- MgRb₄O₃ (P1̄, triclinic): r²SCAN+rVV10 cell volume per atom 22.0 Å3/atom
- Ti10C9Sb2 (P-3m1): DFT-r2SCAN heat of formation -0.90 eV/atom
- WY₃Tl₃O₁₂ (R3, rhombohedral), neutral vacancy on the O sublattice (V_O), μ_O at the O-rich limit: DFT-r2SCAN formation energy E_f 2.38 eV
- Ruddlesden-Popper PbBa₂O₄: DFT-HSE06 computed lowest direct bandgap 3.15 eV, computed fundamental gap including spin–orbit effects 2.44 eV; vs expt.: band gap 1.7 eV (tetragonal, powder)
- SrBON (R3c, rhombohedral), gap: HSE06, wavelength: 589, thickness: 500: DFT-r2SCAN computed Kane energy EP of the lowest direct interband transition 0.08 eV
- ZnSrAsF (R3̄m, rhombohedral): DFT-HSE06 computed lowest direct bandgap 1.66 eV, computed fundamental gap including spin–orbit effects 1.56 eV
- NaFeO2 (Pmmn): r²SCAN+U+rVV10 cell volume per atom 10.5 Å3/atom; vs expt.: NaFeO2 (Pna21): volume 13.60 Å³/atom (diffraction)
- Al₂Ti₃N₂ (0001) surface (R3̄m, rhombohedral): r²SCAN+rVV10 surface formation energy 1.25 J/m2
- SnMnFe₂ (111) surface (P4/mmm, tetragonal): DFT-r2SCAN workfunction 4.43 eV
- Ta2Te2O11 (P21/c): DFT-r2SCAN heat of formation -1.94 eV/atom
- NbTa₂B₆ (P6/mmm, hexagonal): DFT-r2SCAN computed band gap 0.00 eV
- BaYAgTe3 (Cmcm): DFT-r2SCAN heat of formation -1.50 eV/atom